DFT results

Q: What does DFT (r2SCAN) give for LuN2Sc (R-3m)?
A: The volume is 12 Å³/atom.

Q: What does DFT (r2SCAN) give for CuHo5S4 (C2/m)?
A: The volume is 21 Å³/atom.

Q: What does DFT (r2SCAN) give for Ho2Pt6B (R-3m)?
A: The volume is 16 Å³/atom.

As measured, Ag3P11 (Cm) has a volume of 20.31 Å³/atom (diffraction).
Task: estimate the hybrid DFT (HSE06) result for Ag3P11 (Cm).
Answer: volume 21 Å³/atom

Q: What does r²SCAN+rVV10 give for In3Se2S2 (R-3m)?
A: The volume is 24 Å³/atom.

When Sb (R-3m) is measured, the volume is 30.21 Å³/atom (299 K, diffraction).
Task: estimate the r²SCAN+D4 result for A7 Sb.
Answer: volume 31 Å³/atom

Task: estimate the DFT (r2SCAN) result for Zr2Ni2In (P4/mbm).
Answer: volume 17 Å³/atom

Experiment gives Na2Sb4O7 (C2/c) a volume of 17.61 Å³/atom (diffraction).
Q: What does r²SCANh give for Na2Sb4O7 (C2/c)?
A: The volume is 18 Å³/atom.

Q: What does r²SCANh give for CaCdO2 (P4/mmm)?
A: The volume is 13 Å³/atom.

Q: What does DFT (r2SCAN) give for CdGeO6Te (P312)?
A: The volume is 12 Å³/atom.

Q: What does hybrid DFT (HSE06) give for CaBi4O9 (P2/c)?
A: The volume is 15 Å³/atom.

Task: estimate the vdW-DF-cx result for SrMg3Ga2 (P6/mmm).
Answer: volume 24 Å³/atom

Task: estimate the DFT (r2SCAN) result for Th3Cu2Ge4 (C2/m).
Answer: volume 21 Å³/atom

Task: estimate the DFT (r2SCAN) result for RbMgPO4 (Pna21).
Answer: volume 16 Å³/atom

Q: What does rev-vdW-DF2 give for WTeSe (C2/m)?
A: The volume is 24 Å³/atom.

Q: What does DFT-PBEsol give for Al6Co (Cmcm)?
A: The volume is 15 Å³/atom.